Simulation summary

1. CaPS3 in R-3, No. 148: HSE06+D3 lattice constant a 6.504 angstrom, lattice constant c 19.90 angstrom, ρ_calc 2.286 g/cc, mean distance to the closest neighbouring atom 2.184 angstrom, minimum first-shell distance around Ca 2.836 angstrom, longest Ca bond length in the first coordination shell 2.897 angstrom
2. FeCo3Pt in P21/m, No. 11: DFT (r2SCAN) lattice constant a 5.759 angstrom, cell parameter along the b axis 3.630 angstrom, lattice constant c 5.786 angstrom, ρ_calc 11.74 g/cc, mean distance to the closest neighbouring atom 2.468 angstrom, β (conventional cell) 91.05 deg
3. C8H20Cl4Se2Sn in P21/c, No. 14, under 0.5 GPa: r2SCAN+D3(BJ) lattice constant a 6.942 angstrom, cell parameter along the b axis 11.31 angstrom, lattice constant c 10.08 angstrom, ρ_calc 2.261 g/cc, mean distance to the closest neighbouring atom 1.333 angstrom, minimum first-shell distance around Se 1.963 angstrom; vs experiment: C8H20Cl4Se2Sn (P21/c): a = 7.124, b = 11.536, c = 10.243 Å (single crystal, 120 K, single-crystal X-ray diffraction, on the paper's own axes)
4. barium rhodate in P63/mmc, No. 194: DFT (r2SCAN) lattice constant a 5.758 angstrom, lattice constant c 4.982 angstrom, ρ_calc 6.692 g/cc, mean distance to the closest neighbouring atom 2.182 angstrom
5. Nb5CN4 in R-3m, at 10 GPa: DFT (r2SCAN) lattice constant a 3.105 angstrom, lattice constant c 37.89 angstrom, ρ_calc 8.385 g/cc, mean distance to the closest neighbouring atom 2.177 angstrom, minimum first-shell distance around Nb 2.161 angstrom, longest Nb bond length in the first coordination shell 2.251 angstrom
6. Rb2MgIBr3 in Immm, No. 71, under 1.5 GPa: hybrid DFT (HSE06) lattice constant a 5.244 angstrom, cell parameter along the b axis 5.611 angstrom, lattice constant c 16.78 angstrom, ρ_calc 3.779 g/cc, mean distance to the closest neighbouring atom 2.847 angstrom, minimum first-shell distance around I 2.805 angstrom
7. Sr2Pd4As3Pb in P-4m2, No. 115, -2.25% isotropic strain within the (110) plane: DFT (r2SCAN) lattice constant a 4.479 angstrom, lattice constant c 10.41 angstrom, ρ_calc 8.226 g/cc, mean distance to the closest neighbouring atom 2.691 angstrom, minimum first-shell distance around Pd 2.436 angstrom, longest Pd bond length in the first coordination shell 2.705 angstrom
8. AmBi in R-3m, No. 166: DFT-PBEsol lattice constant a 4.490 angstrom, lattice constant c 11.12 angstrom, ρ_calc 11.60 g/cc, mean distance to the closest neighbouring atom 3.187 angstrom
9. atokite (Pd3Sn): DFT (r2SCAN) lattice constant a 4.008 angstrom, ρ_calc 11.30 g/cc, mean distance to the closest neighbouring atom 2.834 angstrom, minimum first-shell distance around Sn 2.834 angstrom, longest Sn bond length in the first coordination shell 2.834 angstrom; vs experiment: a = 3.97 Å (cubic (fcc))
10. α-tungsten hexachloride, under 4.5 GPa: HSE06+D3 lattice constant a 5.761 angstrom, lattice constant c 15.89 angstrom, ρ_calc 4.326 g/cc, mean distance to the closest neighbouring atom 2.264 angstrom, minimum first-shell distance around Cl 2.264 angstrom, longest Cl bond length in the first coordination shell 2.264 angstrom; vs experiment: WCl6 (R-3) at ambient pressure: density 3.52 g/cm³ (288 to 298 K); WCl6 (α, R-3) at ambient pressure: a = 6.1, c = 16.71 Å
11. WV4 in I4/m, No. 87: DFT (r2SCAN) lattice constant a 6.752 angstrom, lattice constant c 3.033 angstrom, ρ_calc 9.310 g/cc, mean distance to the closest neighbouring atom 2.602 angstrom, minimum first-shell distance around V 2.596 angstrom, longest V bond length in the first coordination shell 3.033 angstrom
12. Li2MnGeSe4 in I-42m, No. 121, parallel spins: DFT-PBEsol lattice constant a 5.629 angstrom, lattice constant c 11.66 angstrom, ρ_calc 4.112 g/cc, mean distance to the closest neighbouring atom 2.423 angstrom
13. Mg2Ag3Cd3 in P-6m2, No. 187, [1-100] axis strained uniaxially by -0.8%: DFT (r2SCAN) lattice constant a 6.005 angstrom, lattice constant c 4.802 angstrom, ρ_calc 7.812 g/cc, mean distance to the closest neighbouring atom 2.959 angstrom, minimum first-shell distance around Mg 2.952 angstrom, longest Mg bond length in the first coordination shell 3.028 angstrom
14. As4PbS8 in F-43m, No. 216, under 4.5 GPa: DFT (r2SCAN) lattice constant a 10.48 angstrom, ρ_calc 4.403 g/cc, mean distance to the closest neighbouring atom 2.441 angstrom, mean Pb-site bond distance (CN = 4) 2.447 angstrom
15. Y2Sc2O in P4/mmm, No. 123, under 2 GPa: DFT (r2SCAN) lattice constant a 5.021 angstrom, lattice constant c 4.232 angstrom, ρ_calc 4.416 g/cc, mean distance to the closest neighbouring atom 2.507 angstrom, minimum first-shell distance around O 2.116 angstrom, longest O bond length in the first coordination shell 2.116 angstrom
16. CrPt5 in Pm, No. 6: DFT-PBEsol lattice constant a 2.737 angstrom, cell parameter along the b axis 4.555 angstrom, lattice constant c 7.199 angstrom, ρ_calc 19.36 g/cc, mean distance to the closest neighbouring atom 2.673 angstrom, β (conventional cell) 100.9 deg
17. SiCoGe in Pnma, No. 62, [010] axis strained uniaxially by +2%: DFT (r2SCAN) lattice constant a 6.974 angstrom, cell parameter along the b axis 3.850 angstrom, lattice constant c 6.307 angstrom, ρ_calc 6.261 g/cc, mean distance to the closest neighbouring atom 2.316 angstrom, minimum first-shell distance around Co 2.275 angstrom
18. Li8Ag in I4/mmm, No. 139: DFT (r2SCAN) lattice constant a 8.790 angstrom, lattice constant c 4.249 angstrom, ρ_calc 1.653 g/cc, mean distance to the closest neighbouring atom 2.813 angstrom
19. CePt in Cmcm, No. 63, [100] axis strained uniaxially by +1.2%: DFT-PBEsol lattice constant a 3.834 angstrom, cell parameter along the b axis 10.90 angstrom, lattice constant c 4.308 angstrom, ρ_calc 12.36 g/cc, mean distance to the closest neighbouring atom 2.921 angstrom, minimum first-shell distance around Pt 2.921 angstrom; vs experiment: CePt (Cmcm): a = 3.884, b = 10.845, c = 4.516 Å (diffraction, on the paper's own axes)
20. Mn5In in Cmmm, +1% uniaxial strain along [010]: DFT-PBEsol lattice constant a 3.818 angstrom, cell parameter along the b axis 10.18 angstrom, lattice constant c 3.812 angstrom, ρ_calc 8.731 g/cc, mean distance to the closest neighbouring atom 2.418 angstrom, minimum first-shell distance around Mn 2.276 angstrom
21. Hf3B2N in P-3m1, No. 164, [0001] axis strained uniaxially by +2.4%: DFT (r2SCAN) lattice constant a 3.293 angstrom, lattice constant c 8.475 angstrom, ρ_calc 11.91 g/cc, mean distance to the closest neighbouring atom 2.359 angstrom, minimum first-shell distance around B 2.387 angstrom, longest B bond length in the first coordination shell 2.389 angstrom
22. Cu4As6N12O in I-43m, No. 217, under 12 GPa: DFT (r2SCAN) lattice constant a 8.176 angstrom, ρ_calc 5.395 g/cc, mean distance to the closest neighbouring atom 1.800 angstrom, minimum first-shell distance around N 1.763 angstrom, longest N bond length in the first coordination shell 1.964 angstrom, (V − V0)/V0 -7.441 %
23. C12H4N2S2 in P-1, No. 2: r2SCAN+D3(BJ) lattice constant a 3.788 angstrom, cell parameter along the b axis 7.758 angstrom, lattice constant c 16.86 angstrom, ρ_calc 1.644 g/cc, mean distance to the closest neighbouring atom 1.249 angstrom; vs experiment: a = 3.825, b = 7.828, c = 17.084 Å (150 K, X-ray diffraction, on the paper's own axes)
24. CaCuBi in P63/mmc, No. 194: DFT-PBEsol lattice constant a 4.530 angstrom, lattice constant c 8.101 angstrom, ρ_calc 7.211 g/cc, mean distance to the closest neighbouring atom 2.846 angstrom, shortest Bi nearest-neighbor distance 2.615 angstrom; vs experiment: a = 4.559, c = 8.053 Å (BeZrSi type)